Computed values

formula & symmetry & system & experiment & theory & remark & maximum zone-center phonon frequency (no LO-TO splitting) [cm^-1] \\
\hline
trigonal discandium carbide (Sc2C) & P-3m1 & - & - & PET-OMat-S (machine-learned potential) & without LO-TO splitting & 451 \\
triclinic CH2N4 & P1 & - & - & LDA & without LO-TO splitting & 3175 \\
orthorhombic Ag3Bi & Pmmn & - & - & PBEsol & without LO-TO splitting & 148 \\
Fe2Al3Ga & C2 & +0.5% biaxial strain in the (001) plane & - & CHGNet 0.3.0 (machine-learned potential) & without LO-TO splitting & 377 \\
monoclinic TiSnSe4 & C2/m & (100) in-plane biaxial strain of -1.2% & - & r2SCAN+D3(BJ) & without LO-TO splitting & 278 \\
cubic TaWCr2 & Fm-3m & - & - & PBEsol & without LO-TO splitting & 287 \\
Ru2AuAl3 & Cmmm & - & - & SevenNet-l3i5 (machine-learned potential) & without LO-TO splitting & 352 \\
tetragonal SrCaCd & P4/nmm & - & - & HSE06 & without LO-TO splitting & 200 \\
PbCd3S4 & Cm & +3% biaxial strain in the (100) plane, other dimensions held & - & HSE06 & without LO-TO splitting & 287 \\
Na2YSbO4 & P2/m & - & - & vdW-DF2 & without LO-TO splitting & 458 \\
rhombohedral gallium monosulfide (GaS) & R-3m & uniaxial [0001] strain of -0.5% & GaS (3R rhombohedral R-3m): highest zone-centre phonon = 362 cm⁻¹ (film, Raman) & rev-vdW-DF2 & without LO-TO splitting & 354 \\
orthorhombic RbH2I & Pmmn & - & - & r2SCAN+D3(BJ) & without LO-TO splitting & 4342 \\